DFT results

With r2SCAN, we obtain for orthorhombic YNiB<sub>2</sub> (space group Pnma) an atomic volume of 12 Å3/atom.

With r2SCAN, we obtain for monoclinic Cr<sub>2</sub>O<sub>5</sub> (space group C2/c) an atomic volume of 10 Å3/atom.

With r²SCAN+rVV10, we obtain for In4Bi3 (space group I-43d) an atomic volume of 29 Å3/atom.

With r²SCAN+U, we obtain for hexagonal TiW<sub>3</sub>O<sub>8</sub> (space group P6<sub>3</sub>mc) an atomic volume of 12 Å3/atom.

Calculations on tetragonal TiGeVO<sub>6</sub> (space group P4<sub>2</sub>nm) with r²SCAN+U yield an atomic volume of 10 Å3/atom.

Calculations on orthorhombic CoGe (space group Pnma) with r2SCAN yield an atomic volume of 13 Å3/atom.

Calculations on monoclinic ScTi(BO<sub>3</sub>)<sub>2</sub> (space group P2<sub>1</sub>/c) with HSE06 yield an atomic volume of 10 Å3/atom.

With r2SCAN, we obtain for HfTiC2 (space group R-3m) an atomic volume of 11 Å3/atom.

With r²SCAN+rVV10, we obtain for PtHfS4 (space group P2/m) an atomic volume of 21 Å3/atom.

Calculations on In3Rh4Sb3Te6 (space group R3) with r²SCAN+rVV10 yield an atomic volume of 26 Å3/atom.

With HSE06, we obtain for hexagonal CaO (space group P6<sub>3</sub>/mmc) an atomic volume of 14 Å3/atom. When CaO (Fm-3m) is measured, the volume is 13.91 Å³/atom (diffraction).

With r²SCAN+rVV10, we obtain for tetragonal ReGa<sub>2</sub>Sn (space group P4<sub>2</sub>/mnm) an atomic volume of 20 Å3/atom.

Calculations on CuHfO3 (space group P21/c) with r²SCAN+U yield an atomic volume of 11 Å3/atom.

Calculations on orthorhombic Ti<sub>2</sub>O<sub>2</sub>N (space group Immm) with r2SCAN yield an atomic volume of 11 Å3/atom.

Calculations on SnTa4O11 (space group P2/c) with HSE06 yield an atomic volume of 13 Å3/atom.

With r²SCAN+U+rVV10, we obtain for orthorhombic Cu(BF<sub>4</sub>)F (space group P2<sub>1</sub>2<sub>1</sub>2<sub>1</sub>) an atomic volume of 11 Å3/atom.

Calculations on β-Ta<sub>3</sub>Ge with PBEsol yield an atomic volume of 17 Å3/atom.

Calculations on tetragonal Ta<sub>3</sub>V<sub>5</sub>O<sub>20</sub> (space group P4) with r²SCAN+U yield an atomic volume of 13 Å3/atom.

With r2SCAN, we obtain for tetragonal SrAg<sub>4</sub>In<sub>8</sub> (space group I4/mmm) an atomic volume of 23 Å3/atom.

With r2SCAN, we obtain for monoclinic LiCa<sub>4</sub>AlAs<sub>4</sub> (space group P2<sub>1</sub>) an atomic volume of 24 Å3/atom.

With PBEsol, we obtain for monoclinic W<sub>6</sub>O<sub>15</sub>N (space group Pm) an atomic volume of 13 Å3/atom.

Calculations on La5AuTe4 (space group I4/m) with r2SCAN yield an atomic volume of 34 Å3/atom.

With r²SCAN+U, we obtain for orthorhombic Na<sub>5</sub>NiO<sub>4</sub> (space group Pbca) an atomic volume of 13 Å3/atom. In experiments on Na5NiO4 (Pbca), the volume is 13.64 Å³/atom (diffraction).

With r²SCANh, we obtain for orthorhombic Sr<sub>2</sub>WO<sub>5</sub> (space group Pnma) an atomic volume of 14 Å3/atom.

With r2SCAN, we obtain for orthorhombic Ag<sub>3</sub>Ru<sub>4</sub>Te<sub>8</sub>SeCl (space group Pmn2<sub>1</sub>) an atomic volume of 23 Å3/atom.

With r2SCAN, we obtain for cubic SnPo (space group P2<sub>1</sub>3) an atomic volume of 36 Å3/atom.

Calculations on AgCl2 (space group I41/amd) with rev-vdW-DF2 yield an atomic volume of 24 Å3/atom.

Calculations on tetragonal Li<sub>3</sub>TaZn<sub>2</sub>As<sub>4</sub> (space group I-42m) with HSEsol yield an atomic volume of 20 Å3/atom.

With HSE06, we obtain for ZnGa2ON2 (space group P3m1) an atomic volume of 12 Å3/atom.

With r²SCAN+D4, we obtain for hexagonal ZrCl<sub>2</sub> (space group P6<sub>3</sub>/mmc) an atomic volume of 22 Å3/atom. In the lab, ZrCl2 (R3m) shows a volume of 21.33 Å³/atom (diffraction).

Calculations on hexagonal MgSnTe<sub>2</sub> (space group P6<sub>3</sub>mc) with r²SCAN+rVV10 yield an atomic volume of 29 Å3/atom.

With PBEsol, we obtain for tetragonal ordered Hf<sub>0.75</sub>Ti<sub>0.25</sub>N (space group I4/mmm) an atomic volume of 11 Å3/atom.